Task: estimate the PBE0 result for rhombohedral Sc2GaAlO6 (No. 146).
Answer: theoretical minimum vertical band gap 7.336 eV

Task: estimate the hybrid DFT (HSE06) result for cubic ordered Sn0.125Si0.875 (No. 215) (-1% biaxial strain in the (001) plane).
Answer: theoretical minimum vertical band gap 0.702 eV

Q: What does PBE+D2 give for hexagonal MoSi2 (remark: doubtful: the gap is so narrow that the bands may be crossed or inverted)?
A: The theoretical minimum vertical band gap is 0.561 eV.

Q: What does DFT (LDA) give for monoclinic ordered Sn0.25Si0.75O2 (No. 12) (-2% uniaxial strain along [010])?
A: The theoretical minimum vertical band gap is 3.267 eV.

Task: estimate the DFT (r2SCAN) result for spinel CdAl2O4 (Fd-3m).
Answer: theoretical minimum vertical band gap 3.363 eV

Q: What does DFT (PBEsol) give for MgHfO3 (Pm-3m)?
A: The theoretical minimum vertical band gap is 1.058 eV.

Q: What does HSE06@PBE give for M'-YTaO4 (P2/c) (+0.5% biaxial strain in the (100) plane)?
A: The theoretical minimum vertical band gap is 6.372 eV.
In experiments on unstrained YTaO4 (C2/c), the optical gap is 5.0 eV (single crystal, absorption edge from Tauc plots of polarized transmittance).

Q: What does hybrid DFT (HSE06) give for rhombohedral double perovskite Ba2BiTaO6 (+1% biaxial strain in the (0001) plane)?
A: The theoretical minimum vertical band gap is 3.638 eV.
When Ba2BiTaO6 (R-3) is measured, the band gap is 3.2 eV (film, 40 nm, optical absorption).

Task: estimate the PBEsol0 result for orthorhombic ScPb2TaO6 (No. 38) (+1% uniaxial strain along [001], other dimensions held).
Answer: theoretical minimum vertical band gap 4.572 eV

Task: estimate the PBE0 result for Sc2InGaO6 (P-3m1).
Answer: theoretical minimum vertical band gap 4.526 eV

Task: estimate the r2SCAN+D3(BJ) result for monoclinic GaAlO3 (No. 8).
Answer: theoretical minimum vertical band gap 4.205 eV
Experimentally, GaAlO3 (alloy, R-3c) has a band gap of 6.45 eV (film, XPS energy-loss onset).

Q: What does rSCAN give for orthorhombic SnGeSi2O8 (No. 47)?
A: The theoretical minimum vertical band gap is 3.212 eV.

Q: What does DFT (PBEsol) give for orthorhombic HfSnO4 (No. 65)?
A: The theoretical minimum vertical band gap is 2.291 eV.

Task: estimate the HSE06@PBE result for cubic BaSrZr2O6 (No. 225) (+3.38% shear strain between [110] and [001]).
Answer: theoretical minimum vertical band gap 4.993 eV

Q: What does HSE06@PBE give for high quartz (SiO2) (+1.5% biaxial strain in the (10-10) plane)?
A: The theoretical minimum vertical band gap is 7.521 eV.
When unstrained SiO2 (P42/mnm) is measured, the optical gap is 8.75 eV (single crystal, 290 K, optical absorption threshold).

Q: What does DFT (PBE) give for hexagonal ZrSiC2 (No. 186)?
A: The theoretical minimum vertical band gap is 0.709 eV.